Computed values

compound; space group; case; functional; remark; result; experimental value
tellurium trioxide (TeO3); R-3c, no. 167; -; MS0; doubtful: it includes the strain energy of another functional's geometry; formation enthalpy -1.00 eV per atom; formation enthalpy = -348 kJ/mol (298 K)
LaScLu2S6; Pmn21; -; MS1; doubtful: it includes the strain energy of another functional's geometry; formation enthalpy -2.12 eV per atom; -
BaRh2In5; Immm; -; r2SCAN+SOC; doubtful: it includes the strain energy of another functional's geometry; formation enthalpy -0.53 eV per atom; -
ZrNbTe4; C2/m, no. 12; -; r²SCAN; -; mean density of states in a window of roughly ±0.2 eV centred on EF 0.528 states/eV per atom; -
YRh2Sn; P4/mmm, no. 123; neutral rhodium on the yttrium site, 32-atom cell, chemical potentials of the pure elements; HSE; doubtful: it includes the strain energy of another functional's geometry; E_form 2.80 eV; -
FrRb3Te2; P-4m2, no. 115; -; DD-PBE0; -; "calculated max. energy gap near EF 3.327 eV; calculated electronic gap between occupied and empty levels 3.327 eV"; -
LiAgMn2TiSe6; P312, no. 149; -; MACE-MPA-0 (machine-learned potential); -; cell volume per atom 20.7 Å³/atom; -
CaNi2Ga2; I4/mmm; -; MACE-MPA-0 (machine-learned potential); -; "isotropic shear modulus μ (Hill approximation) 27.97 GPa; VRH Young's modulus 74.44 GPa; elastic modulus C11 107.1 GPa; elastic modulus C12 38.76 GPa; elastic modulus C13 66.64 GPa; elastic modulus C33 110.5 GPa"; -
ordered GaP0.125As0.875; Pmm2, no. 25; neutral vacancy on the gallium sublattice (site 5 of 5), 32-atom cell, chemical potentials of the pure elements; HSE; doubtful: it includes the strain energy of another functional's geometry; E_form 4.59 eV; -
Sc3VRu4; P4/mmm; -; GAM; -; mean density of states in a window of roughly ±0.2 eV centred on EF 0.579 states/eV per atom; -
LaScNiP2; P63mc, no. 186; -; GGA-PBEsol; -; "mean density of states in a window of roughly ±0.2 eV centred on EF 0.152 states/eV per atom; isotropic shear modulus μ (Hill approximation) 70.93 GPa; VRH Young's modulus 176.6 GPa; elastic modulus C11 206.4 GPa; elastic modulus C12 80.44 GPa; elastic modulus C13 69.11 GPa"; -
triiron aluminide (Fe3Al); Immm, no. 71; -; EAM (force field); -; cell volume per atom 12.5 Å³/atom; -
tetragonal lanthanum vanadate; I41/amd, no. 141; antimony atom occupying a vanadium lattice site, 1 in every 6 substituted; r2SCAN+rVV10; -; "calculated max. energy gap near EF 3.531 eV; calculated electronic gap between occupied and empty levels 3.531 eV"; undoped LaVO4 (monoclinic monazite, P21/c): band gap = 3.5 eV (powder)
Cd3Zn3S4Te2; Cm, no. 8; neutral zinc on the cadmium site (site 3 of 3), 36 atoms/cell; r2SCAN+D4+SOC; -; "calculated max. energy gap near EF 0.719 eV; calculated electronic gap between occupied and empty levels 0.719 eV"; -
Sr2Pd6Sn; C2/m; -; PET-OMat-S (machine-learned potential); -; bulk elastic modulus 85 GPa; -
SrCuGa2Al; I-4m2, no. 119; germanium atom occupying a gallium lattice site, 1 in every 10 substituted; GGA-PBEsol; -; substitution energy E_sub -0.28 eV; -